Ag2GaBSe4 (space group I-4); mBEEF; volume 22.3 Å³ per atom
BaInAlTe4 (space group P4/nbm); r2SCAN+D4; volume 37.5 Å³ per atom
ordered BaMg0.5Cd1.5Ge2 (space group C222), +1% biaxial strain in (001), no Poisson relaxation; r²SCAN; lowest optical phonon at the zone centre (negative if imaginary) 39.99 cm⁻¹
In2AlP2As (space group P-3m1); MS0; formation energy -0.08 eV per atom
SnHfSiGeO7 (space group P1), under uniaxial strain of -3.6% in the [001] direction, other dimensions fixed; GGA-PBEsol (remark: without LO-TO splitting); highest zone-center phonon frequency 935 cm⁻¹
Al5N2As3 (space group Imm2); r²SCAN; computed band gap 0.00 eV
GaAl2N3 (space group I-4m2), at 3 GPa; RS-DDH; computed band gap 4.91 eV [observed: GaAl2N3 (alloy, P63mc): band gap = 4.87 eV (film, optical transmittance and reflectance)]
Sc2GaN3 (space group P-3m1); PBEsol0; computed smallest direct gap 3.839 eV
HfVN2 (space group Pmmn); r²SCAN (remark: not the ground state; doubtful); density 10.38 g/cm³; mean distance to the nearest neighbour 2.110 Å; lattice constant a 3.090 Å; lattice constant b 4.356 Å; lattice constant c 6.121 Å; mean distance from the V site to its 6 nearest neighbours 2.159 Å
TiCoSi (space group P4/nmm); HSE; bulk modulus 192 GPa
ordered HfSi0.5Ge0.5 (space group Pmn21); HSE; bulk modulus 149 GPa
ScTiAu2 (space group P4/mmm); r²SCAN; net magnetic moment 0.37 μB per atom
Ta5Hg (space group P4/mmm), lattice fixed to that of Zr5Hg; HSE; density of states within about 0.2 eV of the Fermi level 0.768 states/eV per atom
M'-type LuTaO4, biaxial ε∥ = -1.2%, (100) plane; GGA-PBEsol; volume 11.5 Å³ per atom [observed: unstrained LuTaO4 (P2/c): volume = 11.92 Å³/atom (diffraction)]
tetragonal SrHfO3 (space group I4/mcm); G0W0+BSE; binding energy of the lowest direct exciton 0.560 eV; refractive index at 589 nm with excitons 2.106
PbS (space group P21/m), at 1.5 GPa; r²SCAN; lowest optical phonon at the zone centre (negative if imaginary) 34.19 cm⁻¹